PBEsol gives InAlGa2As4 [I-4, No. 82] a calculated band gap of 0.55 eV.
HISS gives Cd2SnO4 [Pbam] a volume of 12.4 Å³ per atom. In the lab, it shows a volume of 12.51 Å³/atom (diffraction).
PBEsol+D3(BJ) gives RbSrCaO6I [R3] (at 2.5 GPa) a calculated smallest direct gap of 3.251 eV.
LDA gives MgSc2In [Fm-3m, No. 225] a formation energy of -0.36 eV per atom.
rVV10 gives ZrTi3S7Se [P3m1, No. 156] a bulk modulus of 40 GPa.
optB86b-vdW gives Cu2CdGeSeTe3 [Cm, No. 8] (+1.5% equibiaxial strain in (001), other strain components zero) a density of states within about 0.2 eV of the Fermi level of 0.061 states/eV per atom.
PBEsol predicts that L12 VIr3 (in the unit cell of TiIr3) has a density of states within about 0.2 eV of the Fermi level of 0.582 states/eV per atom, a mean Fermi velocity of 4.570 10⁵ m/s, a Drude plasma energy (mean over directions) of 5.398 eV and a resistivity times mean free path, ρλ (mean over directions) of 10.65 10⁻¹⁶ Ω m².
PBEsol gives BaSeI [Immm, No. 71] a volume of 39.2 Å³ per atom.